Simulation summary

Calculations on ordered ZnSe0.5Te0.5 (space group P3m1, no. 156) with Stillinger-Weber (force field) (remark: without LO-TO splitting) yield a maximum zone-center phonon frequency (no LO-TO splitting) of 314 cm-1. With PET-OMAD-S (machine-learned potential), we obtain for Ta2MoZn (space group Fm-3m) (remark: without LO-TO splitting) a maximum zone-center phonon frequency (no LO-TO splitting) of 208 cm-1. With r²SCAN, we obtain for SnSi2Ge3 (space group I-4m2, no. 119) (+3% biaxial strain in the (001) plane) (remark: without LO-TO splitting) a maximum zone-center phonon frequency (no LO-TO splitting) of 375 cm-1. Calculations on CoAl3 (space group P4/mmm, no. 123) (+2.4% uniaxial strain along [100]) with EAM (force field) (remark: without LO-TO splitting) yield a maximum zone-center phonon frequency (no LO-TO splitting) of 296 cm-1. With GFN1-xTB (tight binding), we obtain for GeSi13 (space group R3, no. 146) (remark: without LO-TO splitting) a maximum zone-center phonon frequency (no LO-TO splitting) of 442 cm-1. Calculations on Al4P3As (space group P-4m2) with GGA-PBE (remark: without LO-TO splitting) yield a maximum zone-center phonon frequency (no LO-TO splitting) of 451 cm-1. With r2SCAN+rVV10, we obtain for PbSeO3 (space group P21/m) (+1.6% biaxial strain in the (001) plane) (remark: without LO-TO splitting) a maximum zone-center phonon frequency (no LO-TO splitting) of 789 cm-1. With PW91, we obtain for plumbous fluoride (space group Fm-3m, no. 225) (remark: without LO-TO splitting) a maximum zone-center phonon frequency (no LO-TO splitting) of 239 cm-1. As measured, it has a highest zone-centre phonon of 257 cm⁻¹ (300 K, Raman scattering).